Computed values

Formula  Space group  System  Method  Remark  Result  experiment
C1 Sb2 Ta2  R-3m, No. 166  Zr_Ta, 1/14 substitution  r2SCAN+D3(BJ)  -  D(E) averaged from about 0.4 eV below to about 0.4 eV above E_F 0.435 states/eV per atom  -
In5Ga3TeSe7  P3m1  Hg substituting for In (site 5 of 5), 1 in 15  rVV10  -  substitution energy E_sub 1.2 eV  -
AuAg8In3  P3m1  Ni substituting for Ag (site 7 of 8), 1 in 32  HSE06 hybrid DFT  -  D(E) averaged from about 0.4 eV below to about 0.4 eV above E_F 0.249 states/eV per atom  -
S2 Se8 Zr5  C2/m, No. 12  neutral V_S, 30-atom host supercell  HSE06+D3(BJ)  -  calculated widest band gap in the vicinity of the Fermi level 1.168 eV; calculated HOMO-LUMO energy gap ΔE_HL 0.000 eV  -
Cu4 Ga3 O8 Sc1  P2/m, No. 10  -  r2SCAN meta-GGA  -  lattice parameter along the a axis 5.245 Å; lattice constant b 3.030 Å; cell length c 11.42 Å  -
Hf6 Mn1 Zn5(001) surface  Immm, No. 71  6.8 Å thick layer  r2SCAN meta-GGA  -  surface energy per unit area 1.9 J/m2  -
Rh1 Ta8(110) surface  I4/mmm, No. 139  13.6 Å thick layer  DFT (PBEsol)  -  D(E) averaged from about 0.2 eV below to about 0.2 eV above E_F 0.919 states/eV per atom  -
Ge1 Si7  P2/c, No. 13  neutral V_Si (site 2 of 4), Si-rich case, periodic cell with 32 atoms  r2SCAN meta-GGA  -  E_form 3.9 eV  -
Bi1 Ga1 In1 Sn5  P4/mmm, No. 123  -  DFT (PBEsol)  doubtful: the cell and its end members may not have kept one structure  energy relative to the composition-weighted average of In6GaBi and Sn6GaBi in their P4/mmm forms 7.272 meV per atom  -
Pd8 Sr3 Y1  Cm, No. 8  -  rev-vdW-DF2  -  D(E) averaged from about 0.4 eV below to about 0.4 eV above E_F 0.541 states/eV per atom  -
Ca3 Cu4 Ga4(100) surface  I-43m, No. 217  11.2 Å thick layer  DFT (PBEsol)  -  work function Φ 4.3 eV  -
Ag4 Au5 Ge1(110) surface  P4/mmm, No. 123  8.2 Å thick layer  r2SCAN+rVV10  -  calculated band gap 0.0 eV  -
TaPtZn2  P4mm  (110) surface, 6.0 Å film  r2SCAN+rVV10+SOC  -  D(E) averaged from about 0.2 eV below to about 0.2 eV above E_F 0.469 states/eV per atom  -
C2 Cr3  R-3c, No. 167  -  MACE-MPA-0 (machine-learned potential)  -  mean atomic volume 9 Å³ per atom  C2 Cr3 (Pnma): volume = 8.98 Å³/atom (diffraction)
O4 Ti1 V1(100) surface  Pmma, No. 51  7.6 Å thick layer  DFT (PBEsol)  -  D(E) averaged from about 0.2 eV below to about 0.2 eV above E_F 0.346 states/eV per atom; DOS spin polarization near E_F 72.27 %; largest local spin magnetic moment μ_spin 0.862 Bohr magnetons  -
S3 Sc2  Fddd, No. 70  Ni_Sc (site 2 of 2), 1/16 substitution  HSE06 hybrid DFT  -  lattice parameter along the a axis 7.346 Å; lattice constant b 10.43 Å; cell length c 22.01 Å; average bond length at the dopant site (6 nearest neighbors) 2.462 Å; volumetric strain based on volume per atom -1.140 %  -
Au3 Bi1 In2(010) surface  Cmcm, No. 63  11.5 Å thick layer  r2SCAN meta-GGA  doubtful: it includes the strain energy of another functional's geometry  surface energy per unit area 0.7 J/m2  -
Ca2 Hf1 N4 Ta1  P2/m, No. 10  -  r2SCAN meta-GGA  -  lattice parameter along the a axis 5.574 Å; lattice constant b 3.217 Å; cell length c 5.855 Å  -
Ta4Rh  I4/m  (110) surface, 10.1 Å film  DFT (PBEsol)  -  work function Φ 4.1 eV  -
Hf1 Pt1 Se8 Sn2  Cm, No. 8  two-dimensional crystal, 1-layer  HSE06+D3  -  calculated band gap 1.6 eV  -
Pb8 S1 Se6 Te1  Cmmm, No. 65  Cl_Se (site 2 of 2), 1/12 substitution  MS-PBEl  doubtful: it includes the strain energy of another functional's geometry  substitution energy E_sub 0.0 eV  -
Al2 As4 Ga5 In3 P6  C2, No. 5  -  DFT-LDA  doubtful: it includes the strain energy of another functional's geometry  energy relative to the composition-weighted average of In4AlP3As2 and Ga4AlP3As2 in their I-4m2 forms 10.65 meV per atom  -
Li2PbGeS3Se  Cm  -  HSE06 hybrid DFT  -  calculated widest band gap in the vicinity of the Fermi level 2.776 eV; calculated HOMO-LUMO energy gap ΔE_HL 2.776 eV  -
Cd1 Cl1 I1  -  Br_Cl in a sheet, 1/12 substitution  DFT-LDA  -  valence band maximum below the vacuum level 6.3 eV  -
Cu1 Mg1 O4 V1  Cmcm, No. 63  Ta_V, 1/4 substitution  HSE06 hybrid DFT  -  calculated widest band gap in the vicinity of the Fermi level 2.675 eV; calculated HOMO-LUMO energy gap ΔE_HL 2.675 eV  -
Ta2FeIr2NiZn2  P-4m2  Cu substituting for Zn, 1 in 8  DFT (PBEsol)  -  lattice parameter along the a axis 3.987 Å; cell length c 6.881 Å; average bond length at the dopant site (12 nearest neighbors) 2.683 Å; volumetric strain based on volume per atom -0.353 %  -
Ba2 La1 O6 Ru1  P-1, No. 2  Co_Ru, 1/4 substitution  DFT (PBEsol)  not the ground state; doubtful: the moment doesn't fit the electron count, so bands are partly filled on this k-mesh  total spin magnetic moment of the cell 9.202 Bohr magnetons; largest local spin magnetic moment μ_spin 1.472 Bohr magnetons  -
Nb1 Ta4 W5  Cmmm, No. 65  -  DFT (PBEsol)  -  formation energy -0.1 eV/atom  -
C11b Cr2Al  -  Ni_Al, x_Ni = 11.1%  HSE06 hybrid DFT  -  D(E) averaged from about 0.4 eV below to about 0.4 eV above E_F 0.480 states/eV per atom  -
Bi1 Ru1 Sb1  P21/c, No. 14  -  MACE-MPA-0 (machine-learned potential)  -  mean atomic volume 23 Å³ per atom  -
TaSn3S4Se4  Pm  Cl substituting for Se (site 1 of 3), 1 in 8  optB88-vdW  -  D(E) averaged from about 0.4 eV below to about 0.4 eV above E_F 0.272 states/eV per atom  -
hexagonal WO3  P6/mmm  Mn substituting for W, 16.7% Mn  PBEsol+DMFT  -  maximum dynamically screened moment of a d shell in the paramagnetic state 2.420 Bohr magnetons; largest instantaneous d-electron local moment 2.785 Bohr magnetons  -